KCuPS4 (I-4) | WC (remark: doubtful: the run may have ended in a false, metastable or unconverged electronic or spin state) | highest spin magnetic moment among all atomic sites: 0.000 μ_B
YCrGa5 (P4/mmm), ferromagnetic (110) planes stacked antiferromagnetically | GGA-PBEsol | density: 6.576 g/cm³ | mean nearest-neighbour (NN) spacing: 2.641 Å
MnFeCo2Pt4 (Pmm2) | SevenNet-0 (machine-learned potential) (remark: without LO-TO splitting) | maximum zone-center phonon frequency (no LO-TO splitting): 194 1/cm
HfPd2Te3Se3 (P3m1) | LAK | density of states N(E) averaged over approximately EF ± 0.2 eV: 0.298 states/eV per atom
W3MoS8 (Imm2), (010) plane strained biaxially by -3% | SevenNet-0+D3(BJ) (machine-learned potential) | volume: 16.5 Å^3/atom
Sr2Lu2O5 (P4/mmm) | MACE-MPA-0 (machine-learned potential) | volume: 16.3 Å^3/atom
AlTa2Nb4 (C2/m) | r²SCAN | volume: 17.7 Å^3/atom
TiSOCl6 (P-1), 3 GPa | HSEsol | theoretical energy gap: 3.36 eV
Cs2RhCl4IBr (I4mm) | MACE-MPA-0 (machine-learned potential) (remark: doubtful: it relaxed to a cell whose proportions differ from the given one's by over 8%) | formation enthalpy: -1.28 eV/atom
Pt7Ni5 (Pmm2), +1% biaxial strain in the (010) plane | PET-OMat-S (machine-learned potential) | volume: 13.9 Å^3/atom
LiFeS2 (I41/amd) | r²SCAN (remark: doubtful: it includes the strain energy of another functional's geometry) | formation enthalpy: -0.73 eV/atom
NbW2S8 (P-3m1) | r2SCAN+D3(BJ) | formation enthalpy: -0.51 eV/atom
D022 VPt3, ferromagnetic (001) planes stacked antiferromagnetically | PBEsol+SOC | magnetic moment: 0.00 μB/atom [lab value: VPt3 (I4/mmm): saturation moment per atom 0.025 μB (4.2 K, high-field magnetization to 150 kOe)]
ScSiSe3 (P-31m) | DFT-LDA (remark: without LO-TO splitting) | maximum zone-center phonon frequency (no LO-TO splitting): 574 1/cm
Ag12Sn3Au (Fmm2) | AM05 (remark: doubtful: it includes the strain energy of another functional's geometry) | formation enthalpy: -0.04 eV/atom
PbS (Cmcm) | HSE | theoretical direct band gap: 1.685 eV | hole effective mass (harmonic mean over directions): 0.215 m_e [lab value: PbS (Fm-3m): hole mass 0.1 m_e; PbS (rocksalt, Fm-3m): smallest direct gap 0.41 eV (300 K, direct)]
YNiSb (F-43m) | AM05+U | aggregate compressional wave velocity VP: 4.918 km s⁻¹ | polycrystalline transverse sound velocity: 2.835 km s⁻¹ | θD from the mean sound velocity: 344.8 K
In6AlGaSb8 (Amm2) | MACE-MPA-0 (machine-learned potential) | formation enthalpy: -0.13 eV/atom
LiLuF4 (I4_1/a) | HSE (remark: doubtful: it includes the strain energy of another functional's geometry) | formation enthalpy: -3.89 eV/atom
Pt2AgSn4 (R-3m) | OFR2 | volume: 21.8 Å^3/atom
Zr2Pt6B (Fm-3m) | r²SCAN | density of states N(E) averaged over approximately EF ± 0.2 eV: 1.062 states/eV per atom
AuCu2GaS4 (Fmm2) | r²SCAN | volume: 19.1 Å^3/atom
SnS2 (P21/c), -2% biaxial strain in the (100) plane | rev-vdW-DF2 | volume: 26.1 Å^3/atom
Sr5Ag (P4/mmm) | GGA-PBEsol (remark: without LO-TO splitting) | maximum zone-center phonon frequency (no LO-TO splitting): 117 1/cm
Mo3WTe8 (Imm2), -0.8% strain applied along the [100] axis | r2SCAN+rVV10 | volume: 25.7 Å^3/atom
MgZr2ScRu2 (P4/mmm) | r²SCAN | density: 6.703 g/cm³ | mean nearest-neighbour (NN) spacing: 2.827 Å
IrNi3Cu3Al (R3m) | r²SCAN | density of states N(E) averaged over approximately EF ± 0.2 eV: 0.746 states/eV per atom
FePt2Pd (Pmmm), with the lattice vectors of FePt2Ni | HISS | density of states N(E) averaged over approximately EF ± 0.2 eV: 0.313 states/eV per atom | electron spin polarization in an energy window around EF: -17.72 % | highest spin magnetic moment among all atomic sites: 3.734 μ_B
Ba4BiTe2I (I4/mmm) | DFT-LDA | volume: 41.4 Å^3/atom
La2TbAg (I4/mmm) | GGA-PBEsol | density: 7.849 g/cm³ | mean nearest-neighbour (NN) spacing: 3.240 Å | length of lattice vector a: 5.194 Å | lattice constant c: 17.08 Å | mean distance d_avg of the 4 nearest atoms from the Tb site: 3.112 Å
TiSe2 (R-3m) | SevenNet-l3i5 (machine-learned potential) (remark: doubtful: it includes the strain energy of another functional's geometry) | formation enthalpy: -1.12 eV/atom
RuZr5N5 (C2/m) | r²SCAN | volume: 12.8 Å^3/atom